Computed values

Q: What does TPSSh give for Ge substituting for Si in SrSiO3 in Pm-3m (1 in 8)?
A: The computed largest Eg near the Fermi energy is 3.560 eV and the computed energy separation between the highest filled and lowest empty states is 3.560 eV.

Task: estimate the LDA result for Mo3S3SeTe2 in Cm, no. 8.
Answer: computed largest Eg near the Fermi energy 0.659 eV and computed energy separation between the highest filled and lowest empty states 0.659 eV

Q: What does EV93 give for a neutral S-on-Cu antisite (S(Cu)) in CuGaS3Zr in Cmcm, no. 63 (periodic cell with 36 atoms)?
A: The computed largest Eg near the Fermi energy is 0.595 eV and the computed energy separation between the highest filled and lowest empty states is 0.000 eV.

Task: estimate the HISS result for Sr incorporated on the Ba sublattice (Sr(Ba)) in As2BaO8Zr in C2/m, no. 12 (1/4 substitution).
Answer: computed largest Eg near the Fermi energy 6.883 eV and computed energy separation between the highest filled and lowest empty states 6.883 eV

Q: What does HISS give for a neutral As interstitial in Ga2Al5As7 in Cm (42-atom cell)?
A: The computed largest Eg near the Fermi energy is 1.457 eV, the computed energy separation between the highest filled and lowest empty states is 1.457 eV, the cell spin magnetic moment is 1 Bohr magnetons and the maximum local spin moment is 0.349 Bohr magnetons.

Task: estimate the HISS result for the neutral Cd vacancy (V(Cd)) (site 1 of 2) in Cd2S5Zn3 in Cm, no. 8 (periodic cell with 30 atoms).
Answer: computed largest Eg near the Fermi energy 2.378 eV, computed energy separation between the highest filled and lowest empty states 0.307 eV, cell spin magnetic moment 2 Bohr magnetons and maximum local spin moment 0.514 Bohr magnetons

Task: estimate the HSE06+D3(BJ) result for Al incorporated on the Pt sublattice (Al(Pt)) in Br2I2Pt in P-1, no. 2 (1/6 substitution).
Answer: computed largest Eg near the Fermi energy 1.401 eV and computed energy separation between the highest filled and lowest empty states 0.000 eV

Q: What does PBEsol give for Zr substituting for Bi in beta-CsBiS2 in P21/c (1 in 8)?
A: The computed largest Eg near the Fermi energy is 0.965 eV and the computed energy separation between the highest filled and lowest empty states is 0.000 eV.
In experiments on undoped CsBiS2 (β, CsSbS2 type, P21/c), the band gap is 1.43 eV.

Q: What does HSE06 give for neutral Li at an interstitial site (Li(i)) in Pb7S2Se3Te2 in P-1, no. 2 (periodic cell with 28 atoms)?
A: The computed largest Eg near the Fermi energy is 0.879 eV and the computed energy separation between the highest filled and lowest empty states is 0.000 eV.

Task: estimate the HSE06 result for Sr incorporated on the Ba sublattice (Sr(Ba)) (8-fold site) in Ba2CaO6Pd3 in Fmmm, no. 69 (Sr doping level: 25%).
Answer: computed largest Eg near the Fermi energy 3.087 eV and computed energy separation between the highest filled and lowest empty states 3.087 eV

Task: estimate the r2SCAN result for neutral Ar at an interstitial site (Ar(i)) in CuF6NaSr in P312, no. 149 (periodic cell with 27 atoms).
Answer: computed largest Eg near the Fermi energy 4.689 eV and computed energy separation between the highest filled and lowest empty states 1.718 eV

Task: estimate the HISS result for Ge2N2O in Cmc21, no. 36.
Answer: computed largest Eg near the Fermi energy 5.662 eV and computed energy separation between the highest filled and lowest empty states 5.662 eV

Q: What does HSE06 give for CsLuTe2 in P63/mmc, no. 194?
A: The computed largest Eg near the Fermi energy is 2.055 eV and the computed energy separation between the highest filled and lowest empty states is 2.055 eV.

Q: What does HSE06 give for Si substituting for O in pyrite-type SnO2 in Pa-3 (6.25% Si)?
A: The computed largest Eg near the Fermi energy is 1.352 eV and the computed energy separation between the highest filled and lowest empty states is 1.163 eV.
In the lab, undoped SnO2 (rutile, P42/mnm) shows a band gap of 3.7 eV.

Task: estimate the DSH result for Mg3Cd3SSe5 in Cm.
Answer: computed largest Eg near the Fermi energy 3.248 eV and computed energy separation between the highest filled and lowest empty states 3.248 eV

Q: What does r²SCAN+rVV10 give for neutral Li at an interstitial site (Li(i)) in C4CuK3N4 in R3c, no. 161 (periodic cell with 24 atoms)?
A: The computed largest Eg near the Fermi energy is 3.046 eV and the computed energy separation between the highest filled and lowest empty states is 0.350 eV.

Q: What does DD-PBE0 give for the neutral S vacancy (V(S)) (site 2 of 4) in MgS4Se2Zn5 in P3m1, no. 156 (periodic cell with 36 atoms)?
A: The computed largest Eg near the Fermi energy is 2.744 eV and the computed energy separation between the highest filled and lowest empty states is 2.744 eV.

Task: estimate the HSE03 result for Re incorporated on the Al sublattice (Re(Al)) (4-fold site) in rhombohedral tetraaluminium tricarbide (1/28 substitution).
Answer: computed largest Eg near the Fermi energy 1.004 eV and computed energy separation between the highest filled and lowest empty states 0.984 eV
Experimentally, undoped Al4C3 (R-3m) has a band gap of 2.3 eV (single crystal, optical absorption).

Q: What does HSE06 give for P incorporated on the N sublattice (P(N)) (3-fold site) in Zr3N4 (trizirconium tetranitride) in R-3m, no. 166 (1/28 substitution)?
A: The computed largest Eg near the Fermi energy is 1.924 eV and the computed energy separation between the highest filled and lowest empty states is 1.924 eV.
When undoped Zr3N4 (phase not stated) is measured, the band gap is 2.2 eV (approximate value).

Task: estimate the TASK result for Al3As4In2P in P1, no. 1.
Answer: computed largest Eg near the Fermi energy 2.248 eV and computed energy separation between the highest filled and lowest empty states 2.248 eV

Task: estimate the N12-SX result for Tl incorporated on the Ga sublattice (Tl(Ga)) in chalcopyrite CGSe (Tl doping level: 10%).
Answer: computed largest Eg near the Fermi energy 1.144 eV and computed energy separation between the highest filled and lowest empty states 1.144 eV
When undoped CuGaSe2 (I-42d) is measured, the band gap is 1.68 eV (bulk).

Task: estimate the r2SCAN result for AlAs4BGa2 in R3m, no. 160.
Answer: computed largest Eg near the Fermi energy 0.376 eV and computed energy separation between the highest filled and lowest empty states 0.376 eV

Q: What does HSE06+D3(BJ) give for P incorporated on the S sublattice (P(S)) (site 3 of 3) in S3Se3Sn2Zr in P3m1, no. 156 (1/12 substitution) (remark: doubtful)?
A: The computed largest Eg near the Fermi energy is 0.315 eV.

Task: estimate the RS-DDH result for Cu incorporated on the Cd sublattice (Cu(Cd)) in CdSe4Zn3 in Cm, no. 8 (1/4 substitution) (remark: doubtful).
Answer: computed largest Eg near the Fermi energy 1.511 eV, cell spin magnetic moment 0.000 Bohr magnetons and maximum local spin moment 0.000 Bohr magnetons
In the lab, CdSe4Zn3 (alloy, F-43m) shows a band gap of 2.46 eV (film, 15 K, photoluminescence).